Simulation summary

Crystal  Symmetry  System  measured  Functional  Remark  ω<sub>max</sub>(Γ) [1/cm]
GaSb (gallium(III) antimonide)  -  +3% uniaxial strain along [111]  GaSb (F-43m): highest zone-centre phonon = 226 cm⁻¹ (by Raman scattering, on a bulk sample)  PBE  without LO-TO splitting  209
CoTe (cobalt monotelluride)  #194  -  -  PBEsol  without LO-TO splitting  243
MoSe<sub>2</sub> (molybdenum(IV) selenide)  -  two-dimensional (2D) nanosheet  -  PBEsol  without LO-TO splitting  356
SrCaTi<sub>2</sub>O<sub>6</sub>  #121  -  -  LDA  without LO-TO splitting  838
As2Te3  -  sheet, -1.5% uniaxial strain along a shortest lattice vector  -  PET-MAD-S 1.6+D3(BJ) (machine-learned potential)  without LO-TO splitting  213
Sr<sub>2</sub>ZrTiO<sub>6</sub>  #38  started as Amm2  -  MACE-MPA-0 (machine-learned potential)  without LO-TO splitting  770
NiAs-type manganese(II) selenide  -  +2% biaxial strain in the (0001) plane  -  LDA  without LO-TO splitting  195
In<sub>2</sub>GaAsSb<sub>2</sub>  #44  +1.2% biaxial strain in the (010) plane  -  r2SCAN  without LO-TO splitting  218